Calculated properties

[SevenNet-0 (machine-learned potential)] CuS2 [Pnnm], (100) surface, 4.7 Å film: surface energy σ = 0.28 J m-2
[HSE06 hybrid DFT] BaHfN2(11-20) surface [R3m], 5.5 Å slab: calculated VBM–CBM gap = 0.98 eV [experiment: bulk BaHfN2 (P4/nmm): band gap = 2.17 eV (polycrystal, optical absorption edge)]
[DFT-LDA] LiO2Sb [P4mm], 2D sheet, 1 ML: calculated smallest valence-to-conduction band gap at the same k-point = 2.718 eV
[GGA-PBEsol] SnSiO4 [P-421m], neutral Si vacancy, 24-atom cell: mean outward displacement of first-shell atoms from the defect site = 0.134 Å, maximum host-atom displacement = 0.336 Å
[GGA-PBE] NbO7ScY2 [Cm]: transverse wave speed cT in a polycrystalline solid = 2.943 km s⁻¹, θD^el = 390.7 K
[PBE0@PBE] GeN8Si5 [I-4]: calculated largest energy gap near the Fermi level = 5.995 eV, calculated gap between the highest occupied and lowest unoccupied levels = 5.995 eV
[RPBE] zirconium diselenide, substitutional P on the Se site (P_Se) in a sheet, 7.14% P doping: workfunction = 5.84 eV
[rVV10] Cu2SO4 [Fddd], sheet, 2 layers: calculated smallest valence-to-conduction band gap at the same k-point = 1.686 eV
[GGA-PBEsol] Co [Fm-3m]: DOS within ~0.4 eV of EF = 1.103 states/eV per atom, spin polarization ratio near the Fermi energy = -71.51 %, max. atomic spin moment ms = 1.744 μB [experiment: Co (cubic close-packed (fcc), nanocrystalline, Fm-3m): ordered moment = 1.8 μB (film, 21.6 nm, for Co, 300 K, SQUID magnetometry)]
[HSE03] ScN, (001) film, about 14 Å thick, with In for the outermost Sc (remark: doubtful: the step to a band edge, which was taken from another method's bands, may not hold here): calculated VBM–CBM gap = 0.96 eV
[PET-OMat-S (machine-learned potential)] MnP-type zirconium monotelluride(001) surface, 7.0 Å slab: surface energy σ = 0.53 J m-2
[GGA-PBE] tin disulfide, 2D sheet: electron affinity = 5.24 eV
[GGA-PBEsol] Ag2CdLi(110) surface [Fm-3m], 9.1 Å slab: workfunction = 4.05 eV
[GGA-PBEsol] IrRu [R-3m], Pt substituting for Ru, 1 in 16: DOS within ~0.4 eV of EF = 0.936 states/eV per atom
[HSE06 hybrid DFT] niobium oxyphosphate [P4/nmm], neutral vacancy on the O sublattice (V_O) (next to 1 Nb), supercell size: 28 atoms: calculated largest energy gap near the Fermi level = 3.368 eV, calculated gap between the highest occupied and lowest unoccupied levels = 1.154 eV, total magnetization of the cell = 2 μB, max. atomic spin moment ms = 1.269 μB
[GGA-PBEsol] GeSiW(100) surface [C2/m], 4.0 Å slab: surface energy σ = 2.06 J m-2
[r2SCAN meta-GGA] B1 rubidium fluoride(001) surface, 11.5 Å slab: electron affinity = 0.36 eV
[GGA-PBEsol] Ge3N4 [I-43d], neutral N interstitial, 28-atom cell, Ge-rich: defect formation enthalpy ΔHf = 4.19 eV
[DFT-LDA] CaINiP [R3m], 2D sheet, 1 ML: formation energy = -0.81 eV/atom
[MACE-MPA-0 (machine-learned potential)] cadmium metastannate [C2/m]: V/N = 14.1 Å^3/atom
[GGA-PBEsol] AlAsInSb [R3m], neutral vacancy on the As sublattice (V_As), 28-atom simulation cell, with respect to the elemental phases: defect formation enthalpy ΔHf = 1.07 eV
[PET-OMat-S (machine-learned potential)] Al3As4Ga [P2/m], substitutional Si on the Al site (Si_Al) (site 3 of 3), 1/12 substitution: substitution energy E_sub = 0.69 eV
[GGA-PBEsol] Cl3Hf2IP4Zr2, 2D sheet: mixing energy relative to isostructural HfZrP2Cl2 and HfZrP2I2 sheets = 0.947 meV atom⁻¹
[HSE06@PBE] GeO4Si(110) surface [I41md], 6.5 Å slab: VBM depth below vacuum = 9.87 eV
[GGA-PBE] AlGaNP [Pmm2], substitutional Cd on the Ga site (Cd_Ga), 1/8 substitution: DOS within ~0.4 eV of EF = 0.121 states/eV per atom
[PBE+D3(BJ)] AlS2Se2V [Pm], 2D sheet, 1 ML (remark: doubtful): DOS within ~0.2 eV of EF = 0.388 states/eV per atom, spin polarization ratio near the Fermi energy = 40.22 %
[GGA-PBEsol] Hf2CSn MAX phase [P63/mmc], S substituting for C, 1 in 8 (remark: doubtful): DOS within ~0.4 eV of EF = 0.329 states/eV per atom
[GGA-PBEsol] cubic perovskite SrFeO3 [Pm-3m], La substituting for Sr, 25% La: DOS within ~0.4 eV of EF = 0.272 states/eV per atom, spin polarization ratio near the Fermi energy = -36.52 %, total magnetization of the cell = 13.93 μB, max. atomic spin moment ms = 2.933 μB
[PBEsol+SOC] Al6NbTi [Cmmm], substitutional Sn on the Al site (Sn_Al) (site 2 of 3), 16.7% Sn doping: DOS within ~0.4 eV of EF = 0.282 states/eV per atom
[r2SCAN meta-GGA] LaRu2P2 [I4/mmm], (101) surface, 7.6 Å film: calculated VBM–CBM gap = 0.00 eV [experiment: bulk LaRu2P2 (I4/mmm): band gap = 0 eV (a metal, no gap)]
[GGA-PBE] AlGaIn2Sb4 [Pm]: formation energy = -0.13 eV/atom
[PET-MAD-S 1.6 (machine-learned potential)] N5Sc3Y2(100) surface [C2/m], 19.1 Å slab: surface energy σ = 3.16 J m-2